Simulation summary

Calculations on a nanosheet of Sc₂BiSbSe₄Te₂ (biaxially strained in plane by -2%) with PET-OMat-S (machine-learned potential) yield an elastic strain energy of 6.820 meV/atom and an average in-plane stress (tensile positive) of -1.966 N/m.
Calculations on InCuO (space group #67) (at 5 gigapascals) with PBEsol yield a DOS near EF (about ±0.2 eV) of 0.139 states/eV per atom.
Calculations on Cd₆S₃SeTe₂ (space group #156) with Stillinger-Weber (force field) yield a B0 of 51 GPa.
Calculations on HfMn3Fe3Ge6 (space group P2) (+1% uniaxial strain along [100]) with PET-OMat-S (machine-learned potential) yield a V/N of 14 Å³ per atom.
With HSE06, we obtain for double perovskite Ba₂NiMoO₆ (space group #225) (at 4 gigapascals) a maximum site-projected spin moment of 1.738 μ_B. Experiment gives Ba2NiMoO6 (Fm-3m) an ordered moment of 2.04 μB (for Ni, by neutron diffraction, on a powder).
Calculations on Mo₃P (space group #121) (uniaxial strain ∥ [100]: +0.8%) with PBEsol yield a calculated band gap Eg of 0.0 eV. When unstrained Mo3P (I-42m) is measured, the band gap is 0 eV (a metal, no gap).
With SevenNet-l3i5 (machine-learned potential), we obtain for Mg₄InNbO₈ (space group #82) a lowest optical phonon frequency at Γ (imaginary shown as negative) of 99.84 cm-1.
With GFN1-xTB (tight binding), we obtain for 2H-SiGe (uniaxial strain ∥ [112̄0]: +2.4%) (remark: without LO-TO splitting) a top zone-centre optical mode of 329 cm-1. Experiment gives Si0.5Ge0.5 (diamond-type random alloy, Fd-3m) a highest zone-centre phonon of 490 cm⁻¹ (film, 300 K, Raman scattering).